Computed values

malayaite (CaSnSiO<sub>5</sub>) by HSE06 => ε<sub>s</sub> 16.5; vs experimental value: static permittivity 11.4 (polycrystal, microwave dielectric measurement)
Ni3Ti-type HfPd<sub>3</sub> by vdW-DF2 => volume per atom 17.5 Å3/atom; vs experimental value: volume 15.57 Å³/atom (diffraction)
Cd<sub>2</sub>SnO<sub>4</sub> (Pbam, orthorhombic) by HSEsol => volume per atom 12.3 Å3/atom; vs experimental value: volume 12.51 Å³/atom (diffraction)
AlB2-type CrB2 (P6/mmm) by LDA (remark: in its own antiferromagnetic order) => magnetic moment 0.00 μ_B/atom
SrMgSnSe4 (Fdd2) by revPBE+D3 => volume per atom 27.7 Å3/atom; vs experimental value: volume 28.47 Å³/atom (293 K, diffraction)
jamesonite Pb<sub>4</sub>FeSb<sub>6</sub>S<sub>14</sub> by r2SCANh => volume per atom 25.0 Å3/atom; vs experimental value: volume 24.27 Å³/atom (296 K, diffraction)
fluorite-type LaH<sub>2</sub> (Fm-3m, cubic) by r2SCAN => magnetic moment 0.00 μ_B/atom
Gd(NO<sub>3</sub>)(OH)<sub>2</sub> (P2<sub>1</sub>, monoclinic), using the r2SCAN-rVV10 relaxed structure by r2SCAN0 => theoretical E<sub>g</sub> 6.67 eV
europium iron garnet (Eu<sub>3</sub>Fe<sub>5</sub>O<sub>12</sub>) by PBE0 => theoretical E<sub>g</sub> 3.59 eV
brucite Mg(OH)<sub>2</sub> by optB88-vdW (remark: without LO-TO splitting) => highest optical phonon frequency at Γ 3677 cm^-1; vs experimental value: highest zone-centre phonon 3697 cm⁻¹ (brucite, powder, FTIR)
rubidium-intercalated graphite (RbC<sub>8</sub>) by revPBE => longitudinal sound speed 8.46 km/s, transverse acoustic velocity 5.16 km/s, characteristic Debye temperature Θ 281 K; vs experimental value: Debye temperature 361.9 K (calorimetric, low-temperature calorimetry)
alpha-InCl, using the r2SCAN-rVV10 relaxed structure by r2SCANh => theoretical smallest valence-to-conduction band separation at the same k-point 2.74 eV